First-principles data

Task: estimate the PET-OMAD-S (machine-learned potential) result for ordered AlP₀.₅As₀.₅ (No. 115).
Answer: ΔE vs. R3m order -1.762 meV/atom

Task: estimate the GW (G0W0@PBE) result for Ga4AsP3 (P-43m).
Answer: theoretical min. direct gap 1.832 eV

Q: What does rev-vdW-DF2 give for α-PbO (P4/nmm) (+2.25% biaxial strain in the (001) plane, other dimensions held)?
A: The lowest zone-centre optic mode frequency (negative when imaginary) is 79.07 1/cm.

Task: estimate the HSE06@PBE result for ordered Si₀.₅Ge₀.₅ (No. 51) (biaxially strained by +1% in the (001) plane, cell otherwise fixed).
Answer: theoretical min. direct gap 1.161 eV

Task: estimate the PBE result for In₇Sb₅As₂ (No. 160).
Answer: ΔH_f -0.16 eV/atom

Task: estimate the GFN1-xTB (tight binding) result for NbSSe (No. 187) (under uniaxial strain of +3% in the [0001] direction).
Answer: theoretical E_g 0.00 eV

Q: What does r2SCAN give for Zr3Si5C8 (P3m1)?
A: The theoretical min. direct gap is 1.071 eV.

Task: estimate the HSE06 result for lithium manganese dioxide (No. 2).
Answer: largest on-site spin moment 3.714 μB
Measurements on LiMnO2 (Pmmn) find an ordered moment of 3.69 μB (for Mn, at 11 K, by neutron diffraction, on a powder).

Q: What does PBE+D3(BJ) give for CuC₅N₃H₄S (No. 4)?
A: The CBM effective mass is 6.09 mₑ.

Q: What does PW91 give for Si2CO6 (C222)?
A: The theoretical min. direct gap is 6.140 eV.

Q: What does r2SCAN give for NiAg2Al5 (Pmm2) (-2.4% biaxial strain in the (001) plane)?
A: The theoretical E_g is 0.00 eV.

Q: What does PBE give for gallium vanadium germanide (GaVGe₂) (No. 156) (remark: doubtful)?
A: The largest on-site spin moment is 0.454 μB.

Task: estimate the LAK result for rocksalt titanium(III) nitride.
Answer: average DOS within approximately ±0.2 eV of the Fermi level 0.426 states/eV per atom and Fermi-surface average of v_F 7.095 10⁵ m/s

Task: estimate the LDA result for GeBi₂Sb₂Te₇ (No. 156) (biaxially strained by +3% in the (0001) plane, cell otherwise fixed).
Answer: ΔE vs. the undeformed cell 16.94 meV/atom and ⟨σ_∥⟩ (tension positive) 2.899 GPa

Task: estimate the GFN1-xTB (tight binding) result for zinc-blende AlAs (F-43m).
Answer: volume per atom 21.7 Å3/atom
Experiment gives it a volume of 22.67 Å³/atom (diffraction).

Task: estimate the PBEsol result for barium aluminum tantalate (No. 123) (lattice fixed to that of Sr₂AlTaO₆) (remark: doubtful).
Answer: theoretical E_g 0.80 eV